First-principles data

With GAM, we obtain for the (110) surface of Fe3Co2 (P4/mmm) (7.9 Å film) (remark: doubtful: it includes the strain energy of another functional's geometry) an E_surf of 2.55 J/m^2.
With r2SCAN meta-GGA, we obtain for Mn substituting for Ru in B20 RuGe (P213) (1 in 16) a maximum spin magnetic moment on a single atom of 3.787 μ_B.
Calculations on Ni substituting for Cu in AgCuIn4 (Fmmm) (1 in 4) with HSE03 yield a mean density of states in a window of roughly ±0.4 eV centred on E_F of 0.347 states/eV per atom.
With EV93, we obtain for the ordered Hg0.25Zn0.75S0.25Se0.75(010) surface (Cm) (slab thickness = 8.0 Å) a conduction band minimum below the vacuum level of 3.57 eV.
Calculations on ZrPdAg (P4/nmm) with DFT (PBEsol) yield a mean density of states in a window of roughly ±0.4 eV centred on E_F of 0.617 states/eV per atom.
With PET-OMat-S (machine-learned potential), we obtain for Li6 O6 U1 (R-3m) a volume of 11.7 Å³/atom. When it is measured, the volume is 11.35 Å³/atom (diffraction).
Calculations on the In1 Ir2 Zr1(100) surface (I4/mmm) (slab thickness = 8.6 Å) with r2SCAN+D3(BJ)-ATM yield a mean density of states in a window of roughly ±0.2 eV centred on E_F of 0.447 states/eV per atom.
With PBEsol+DMFT, we obtain for the Fe2 Ni1 W1(100) surface (I-4m2) (slab thickness = 7.2 Å) a maximum long-time d-shell magnetic moment in the paramagnetic phase of 2.410 μ_B and an instantaneous d-shell moment (maximum over sites) of 2.682 μ_B.
Calculations on Lu4Sc2IrO12 (P1) with r2SCAN meta-GGA yield a net magnetization of 0.16 Bohr magnetons per atom.
With DFT-LDA, we obtain for the Ni1 Si2 Zr1(001) surface (Cmcm) (slab thickness = 7.6 Å) (remark: doubtful: it includes the strain energy of another functional's geometry) an E_surf of 1.84 J/m^2.
Calculations on the Hf1 Si2 Ta3(110) surface (Fmm2) (slab thickness = 6.6 Å) with r2SCAN+SOC yield a mean density of states in a window of roughly ±0.2 eV centred on E_F of 0.819 states/eV per atom.
Calculations on a neutral missing Si atom (site 3 of 5) in C1 Si4 (Imm2) (30-atom supercell, C-rich conditions) with DFT (PBEsol) yield an energy of formation of 1.24 eV.